{"formula": "cubic ZrBaO3", "case": "started as R3m", "measured": "optical gap 4.76 eV (assuming an indirect gap, at an unstated temperature, from a Tauc plot of transmission, on a single crystal)", "xc": "GW (G0W0 from PBE)", "calculated band gap [eV]": 4.59}
{"formula": "ordered In0.5Al0.5N", "sg": "P3m1, no. 156", "measured": "In0.5Al0.5N (alloy, wurtzite, P63mc): optical gap 2.56 eV (film, sputtered on sapphire, degenerate n-type 10^20-10^21 cm-3, Burstein-Moss shifted)", "xc": "PW91", "calculated band gap [eV]": 1.04}
{"formula": "CuZn2ScSe4", "sg": "I-42m", "xc": "DFT-PBE", "calculated band gap [eV]": 1.27}
{"formula": "W2TaN3", "sg": "Amm2, no. 38", "xc": "DFT-PBEsol", "calculated band gap [eV]": 0.00}
{"formula": "rhombohedral AlF3", "measured": "band gap 11.0 eV (approximate value)", "xc": "PW91", "calculated band gap [eV]": 7.87}
{"formula": "AlYO3", "sg": "R-3c, no. 167", "xc": "DFT-PBEsol", "calculated band gap [eV]": 5.04}
{"formula": "SnCSi2O8", "sg": "C2", "case": "+3% biaxial strain in the (010) plane, other dimensions held", "xc": "HSE06@PBE", "calculated band gap [eV]": 4.72}
{"formula": "ordered GeS0.25Se0.75", "sg": "Pm, no. 6", "case": "-2.4% biaxial strain in the (001) plane", "measured": "GeS0.25Se0.75 (alloy, Pnma): band gap 1.27 eV (nanostructure, diffuse reflectance)", "xc": "GW (G0W0 from PBE)", "calculated band gap [eV]": 0.45}
{"formula": "K3Cd2Cl7", "sg": "I4/mmm", "xc": "DFT (LDA)", "calculated band gap [eV]": 2.21}
{"formula": "MoNi", "sg": "P-6m2, no. 187", "xc": "DFT-PBEsol", "calculated band gap [eV]": 0.00}
{"formula": "ordered Ge0.25Si0.75", "sg": "P-6m2, no. 187", "case": "+0.75% biaxial strain in the (11-20) plane", "xc": "DFT-PBE", "calculated band gap [eV]": 0.31}
{"formula": "SnSrBr4", "sg": "P4/nmm, no. 129", "case": "at 1 GPa", "xc": "PBE0@PBE", "calculated band gap [eV]": 4.03}